First-principles data

r2SCAN+D3(BJ) run on SbS2 in C2/m, +3% biaxial strain in the (001) plane finished: unit-cell edge length a = 15.73 Å, cell length b = 4.019 Å, length of lattice vector c = 11.46 Å, ρ = 4.227 g cm⁻³, mean nearest-neighbour (NN) spacing = 2.333 Å, d_min(S–first shell) = 2.061 Å
DFT-PBEsol run on GdZrSb in I4/mmm, at 4 GPa finished: unit-cell edge length a = 4.172 Å, length of lattice vector c = 16.42 Å, ρ = 8.604 g cm⁻³, mean nearest-neighbour (NN) spacing = 2.999 Å, d_min(Sb–first shell) = 2.997 Å, longest Sb–neighbour distance in the first coordination sphere = 3.127 Å; vs lab value: GdZrSb (I4/mmm) at ambient pressure: a = 4.261 Å (powder X-ray diffraction)
DFT-r2SCAN run on trigonal ordered Mg0.125Cd0.5Zn0.375S in No. 156 finished: unit-cell edge length a = 3.997 Å, length of lattice vector c = 26.39 Å, ρ = 4.215 g cm⁻³, mean nearest-neighbour (NN) spacing = 2.418 Å, d_min(Mg–first shell) = 2.436 Å, longest Mg–neighbour distance in the first coordination sphere = 2.444 Å
DFT-r2SCAN run on tetragonal PrMo2Si2C in No. 123, (001) in-plane biaxial strain of -1.5% finished: unit-cell edge length a = 4.161 Å, length of lattice vector c = 5.495 Å, ρ = 7.000 g cm⁻³, mean nearest-neighbour (NN) spacing = 2.303 Å, d_min(Mo–first shell) = 2.080 Å, longest Mo–neighbour distance in the first coordination sphere = 2.080 Å; vs lab value: unstrained PrMo2Si2C (tetragonal CeCr2Si2C-type, P4/mmm): a = 4.214, c = 5.409 Å
DFT-r2SCAN run on monoclinic CuHg2AlSe4 in No. 8, +1% strain applied along the [001] axis finished: unit-cell edge length a = 15.45 Å, cell length b = 4.098 Å, length of lattice vector c = 7.214 Å, ρ = 6.571 g cm⁻³, mean nearest-neighbour (NN) spacing = 2.458 Å, d_min(Cu–first shell) = 2.379 Å
DFT-r2SCAN run on Ba3Mg2Cu2Bi4 in P-3m1, -1% biaxial strain in the (0001) plane finished: unit-cell edge length a = 4.738 Å, length of lattice vector c = 17.99 Å, ρ = 6.757 g cm⁻³, mean nearest-neighbour (NN) spacing = 3.024 Å, d_min(Ba–first shell) = 3.543 Å, longest Ba–neighbour distance in the first coordination sphere = 3.643 Å
DFT-r2SCAN run on orthorhombic ordered Ti4Si0.5Ge0.5C2S in No. 44, at 16 GPa finished: unit-cell edge length a = 3.050 Å, cell length b = 23.55 Å, length of lattice vector c = 5.292 Å, ρ = 5.207 g cm⁻³, mean nearest-neighbour (NN) spacing = 2.201 Å, d_min(Ti–first shell) = 2.084 Å
DFT-PBEsol run on KNaSrCaI6 in R3, +1% uniaxial strain along [11-20] finished: unit-cell edge length a = 8.239 Å, length of lattice vector c = 21.53 Å, ρ = 3.719 g cm⁻³, mean nearest-neighbour (NN) spacing = 3.165 Å, d_min(K–first shell) = 3.390 Å, longest K–neighbour distance in the first coordination sphere = 3.584 Å